First-principles data

Within r2SCAN, NiCu6Al in P4/mmm is found to have a volume per atom of 11.6 Å3/atom.
Ti6NiAl in Pm-3 (+1% isotropic strain within the (001) plane) was studied in MEAM (force field), where its volume per atom equals 16.5 Å3/atom.
AgIn5 in Cmmm (+1.6% isotropic strain within the (100) plane) was studied in PBEsol, where its volume per atom equals 23.9 Å3/atom.
Fe2Co7Pt3 in Cm was studied in r2SCAN (remark: doubtful: it relaxed to a cell whose proportions differ from the given one's by over 8%), where its volume per atom equals 12.3 Å3/atom.
Sc9Al3O2 in P-3m1 (-3.6% uniaxial strain parallel to [11-20]) was studied in PBEsol, where its volume per atom equals 17.5 Å3/atom.
Hf8NiPd in P4/mmm (-2% uniaxial strain parallel to [110]) was studied in MACE-MPA-0 (machine-learned potential), where its volume per atom equals 20.1 Å3/atom.
Within LDA, CdZnTe2 in P4/mmm is found to have a volume per atom of 24.0 Å3/atom.
Within r2SCAN, TaTi2W3Al2 in C2 is found to have a volume per atom of 16.0 Å3/atom.
IrAl8 in I4/mmm (-2.25% isotropic strain within the (110) plane) was studied in HISS, where its volume per atom equals 14.8 Å3/atom.
Within HSEsol, V8W in I4/mmm is found to have a volume per atom of 13.0 Å3/atom.
Within LDA, full-Heusler TiFe2Ge is found to have a volume per atom of 11.4 Å3/atom.
As measured, BaBiO3 (P21/c) has a volume of 16.36 Å³/atom (diffraction). Within PET-OMAD-S (machine-learned potential), low-temperature monoclinic BaBiO3 in P21/c is found to have a volume per atom of 16.4 Å3/atom.
Ga2SiGeO6 in P31m (12 GPa) was studied in SevenNet-0 (machine-learned potential), where its volume per atom equals 11.5 Å3/atom.
Experimentally, unstrained In2W3O12 (Pbcn) has a volume of 18.38 Å³/atom (diffraction). Within PBEsol, In2W3O12 in Pbcn (+3% isotropic strain within the (001) plane) is found to have a volume per atom of 19.6 Å3/atom.
Within PBEsol, PtCu6In in P-6m2 is found to have a volume per atom of 12.9 Å3/atom.
Within HSE06, RuAu5 in C2/m is found to have a volume per atom of 16.8 Å3/atom.